Q: What does vdW-DF2 give for Al2B4N3P3 [C222]?
A: The calculated Eg^dir is 0.957 eV.

Task: estimate the DFT (PBEsol) result for thallous nitrate [R3m].
Answer: calculated Eg^dir 3.018 eV

Task: estimate the WC result for Na2MgZrSe4 [P2/m] ((010)-plane biaxial strain: +1%).
Answer: calculated Eg^dir 0.637 eV

Task: estimate the HSE06 hybrid DFT result for caesium niobate [R3m] (in the TlNbO3 lattice).
Answer: calculated Eg^dir 4.547 eV

Task: estimate the HSE06 hybrid DFT result for chalcopyrite magnesium silicon nitride [I-42d] ((001)-plane biaxial strain: +2%).
Answer: calculated Eg^dir 4.951 eV
As measured, MgSiN2 (Pna21) has a smallest direct gap of 6.35 eV (film, optical transmittance).

Q: What does DD-RSH-CAM give for lithium fluorosulfate [C2/m] ((001)-plane biaxial strain: -0.75%)?
A: The calculated Eg^dir is 12.07 eV.

Q: What does PBE0 give for K2AgCuTe2 [P-6m2]?
A: The calculated Eg^dir is 2.024 eV.

Q: What does DD-PBE0 give for Ba2RuH6 [Fm-3m]?
A: The calculated Eg^dir is 4.103 eV.

Q: What does r2SCAN meta-GGA give for In5P4Sb [Imm2] (-3.6% biaxial strain in the (100) plane, other dimensions held)?
A: The calculated Eg^dir is 0.843 eV.

Q: What does HSE06 hybrid DFT give for hafnium germanate [Cmmm] ((001)-plane biaxial strain: +3%)?
A: The calculated Eg^dir is 3.261 eV.

Q: What does DFT (PBEsol) give for Hg3STe2 [C2]?
A: The calculated Eg^dir is 0.642 eV.

Q: What does HSE06 hybrid DFT give for strontium thioaluminate [I422] ((110)-plane biaxial strain: -1.6%)?
A: The calculated Eg^dir is 4.938 eV, the strain energy per atom is 3.738 meV atom⁻¹ and the average of the two in-plane principal stresses (tension taken as positive) is -1.616 GPa.

Task: estimate the TASK result for InAl2N3 [I-4m2] ((001)-plane biaxial strain: -0.5%).
Answer: calculated Eg^dir 2.769 eV

Q: What does DD-r2SCANH give for Cs2PtCl2Br2 [Pmm2]?
A: The calculated Eg^dir is 5.397 eV.

Q: What does vdW-DF2 give for BaCdOPo [P6_3mc] ((10-10)-plane biaxial strain: +2.25%)?
A: The calculated Eg^dir is 0.289 eV.

Q: What does MS0 give for AgSc2AsSe2 [I-4m2]?
A: The calculated Eg^dir is 1.945 eV.